Calculated properties

According to BLYP+D3(BJ), CaBi2O6 (P-31m) (+1% biaxial strain in the (0001) plane) (remark: doubtful: it relaxed to a cell whose proportions differ from the given one's by over 8%) has a volume of 15 Å3/atom.
According to DFT (PBEsol), Ga2At3 (I41/amd) has a volume of 35 Å3/atom.
At the DFT (PBEsol) level, orthorhombic Ag3 Pd5 (Cmmm) (under uniaxial strain of -0.8% in the [010] direction) shows a volume of 15 Å3/atom.
At the hybrid DFT (HSE06) level, cubic Ag2 Ca1 La1 (Fm-3m) shows a volume of 27 Å3/atom.
According to DFT (r2SCAN), orthorhombic Be1 S2 Se2 Zn3 (Cmm2) (-0.5% equibiaxial strain in (001)) has a volume of 20 Å3/atom.
According to hybrid DFT (HSE06), rhombohedral Ag4 Ca1 Sb2 (R-3m) has a volume of 23 Å3/atom.
Measurements on unstrained CaSiO3 (P-1) find a volume of 12.56 Å³/atom (diffraction). According to hybrid DFT (HSE06), cubic CaSiO3 perovskite (Pm-3m) (-1% uniaxial strain along [001]) has a volume of 9 Å3/atom.
According to DFT (LDA), tetragonal Ag1 Ca4 (I4/m) has a volume of 33 Å3/atom.